Computed values

| Crystal | Space group | Case | Functional | Remark | Calculated band gap [eV] | expt. |
|---|---|---|---|---|---|---|
| ScRhCuAl | F-43m | - | HSE06 | - | 0.00 | - |
| Sc2NiGa | P4/mmm | (110) surface, 4.5 Å film | r2SCAN | - | 0.00 | - |
| BiSbSc2Se6 | #8 | - | HLE17 | - | 1.34 | - |
| ordered Hf0.5Ti0.5TaSe4 | #8 | freestanding sheet, 2-layer | HSE06+D3(BJ) | - | 0.00 | - |
| ordered W0.5Mo0.5Te2 | #35 | - | HSE06 | - | 1.39 | - |
| PdPt2Te6 | #162 | - | HSE06+D3(BJ) | - | 0.00 | - |
| Ag2GaAl6 | C2/m | - | PBEsol | - | 0.00 | - |
| HfIn3Sc2 | #123 | (110) slab, 8.9 Å thick | HSE12s | - | 0.00 | - |
| NiAg2CuIr3 | Cm | - | HSE06 | - | 0.00 | - |
| La2FeAlO6 | I4/m | - | r2SCAN | not the ground state | 1.52 | - |
| InAl4P5 | I-4 | - | rMS-RPBEl | - | 1.95 | - |
| AgSb4Sn5 | #139 | - | PBEsol | - | 0.00 | - |
| F3La | #194 | - | PBEsol | - | 6.03 | F3La (P-3c1): band gap 11.2 eV (at an unstated temperature) |
| AlAuTi | - | slab cut parallel to the (11-20) plane, thickness ≈ 9 Å, Cd substituted for the outermost Al | HSE06 | - | 0.00 | - |
| Al4FeGa2Zn2 | #38 | - | r2SCAN | - | 0.00 | - |
| HfNbAg | P4/nmm | (100) surface, 5.1 Å film | HSEsol | - | 0.00 | - |
| Al3Ni2Rh | #123 | - | TM | - | 0.00 | - |
| MgTi | P4/nmm | (101) surface, 13.7 Å film | HSE06 | - | 0.00 | - |
| Cu5Sb | C2/m | (010) surface, 3.7 Å film | HSE06 | - | 0.00 | - |
| Co2CuNi | #160 | (11-20) slab, 6.2 Å thick | PBEsol | - | 0.00 | - |
| InAl3Sb2As2 | P1 | - | r2SCAN | - | 0.85 | - |
| As2CsIn2ORb | #8 | - | HSE06 | - | 1.62 | - |
| MnS6Ta2 | #12 | freestanding sheet, layer count 1 | LDA | - | 0.00 | - |
| AlW | #129 | (110) slab, 11.5 Å thick | HSE06 | - | 0.00 | - |
| Co6V7 | #166 | - | vdW-DF2 | - | 0.00 | - |
| Au3Sn4 | C2/m | (100) surface, 3.8 Å film | HSEsol | - | 0.00 | - |
| GaNi2Ta | #225 | - | PBEsol+DMFT | - | 0.00 | - |
| Hg3TeSe2 | Pm | - | MS-B86bl | - | 0.00 | - |
| Ca6IrPd3Sr4 | #1 | - | HSE06 | - | 0.00 | - |
| Cd2SSe | I41/amd | (110) surface, 3.9 Å film | HSE06 | - | 1.85 | - |
| AlFrPo2 | #15 | (001) slab, 12.3 Å thick | HSE12 | - | 2.55 | - |
| CCr2Ga | #166 | (11-20) slab, 8.5 Å thick | HSE06 | - | 0.00 | bulk CCr2Ga (Cr2AlC type, P63/mmc): band gap 0 eV (a metal, no gap) |